crystal & symmetry & case & lab value & method & remark & result \\
\hline
MgGeO3 ilmenite & - & - & - & derived from a search for surface states (r2SCAN) & - & surface band gap as a percentage of the bulk gap at the semi-local level 96 % \\
(001)-oriented LiBeBO3 surface & P-1 & - & - & HSE06, as a correction to r2SCAN+rVV10 & - & E_vac − E_VBM (HSE06) 7.67 eV; HSE06 electron affinity -0.57 eV \\
(130)-oriented Mg3RhSn surface & Cmcm & - & - & DFT-PBEsol & - & work function Φ 3.87 eV \\
LaRh6AlGe3 & P-6m2 & - & - & DFT-r2SCAN & - & net magnetic moment μ 0.00 μB per atom \\
(111)-oriented half-Heusler TiNiSn surface & F-43m & - & - & HSE06, as a correction to r2SCAN+rVV10 & from the mean of two faces 0.6 eV apart & E_vac − E_VBM (HSE06) 4.16 eV; hybrid-functional (HSE06) electron affinity at the most stable facet 3.55 eV \\
ZnO & F-43m & P substituting for O & - & the study of a defect (r2SCAN, against HSE06's band edges) & - & defect formation energy for a midgap Fermi level, minimized over the allowed atomic chemical potentials 2.76 eV \\
Mn16GeSi15O48 & P1 & - & - & r2SCAN+U & - & density 3.86 g/cm^3; energy relative to competing phases 4 meV atom⁻¹ \\
Sr4Bi2O & I4mm & Sb substituting for Sr & - & r2SCAN+rVV10, against HSE06's band edges & - & donor ionization energy 0.84 eV; acceptor ionization energy ΔEA from the valence band edge 0.61 eV; deepest defect energy level (above the VBM or below the CBM, whichever is closer) 0.61 eV \\
Ca3MgO & Pm-3m & (100) surface & - & DFT-r2SCAN & on the Ca2O side of (100), N next to Ca, H to O & dissociative chemisorption energy of NH3 with fragments on neighbouring sites at the r²SCAN level -0.20 eV \\
Sc5Rh2Ga4 & Pbam & (170) surface & - & DFT-r2SCAN & - & work function Φ 3.92 eV \\
CaPt & Cmcm & - & - & DFT-r2SCAN & - & formation enthalpy -0.95 eV per atom \\
AgIn2AsS2 & I-4m2 & Cl at an interstitial site & - & r2SCAN+rVV10, against HSE06's band edges & - & donor ionization energy 0.21 eV; acceptor ionization energy ΔEA from the valence band edge 0.59 eV; deepest defect energy level (above the VBM or below the CBM, whichever is closer) 0.21 eV \\
(10-10)-oriented AcMg6Zn4 surface & P-6m2 & - & - & RPBE & on the Ac side of (10−10), C next to Ac, H to Ac and Zn & RPBE activation energy for CH4 dissociation from the gas phase 1.21 eV; ETS for CH4 dissociation in RPBE 1.21 eV \\
orthorhombic SrPbO3 & - & spin-paired calculation & SrPbO3 (Pnma): band gap 1.76 eV (optical) & DFT-r2SCAN & - & calculated energy band gap 1.01 eV \\
Ag2ZnSnSe3S & Cm & - & - & HSE06+D3 & - & atomic volume 24.5 Å3/atom \\
wurtz-stannite Cu2HgSiSe4 & - & - & - & DFT-r2SCAN & - & bulk modulus B0 66 GPa \\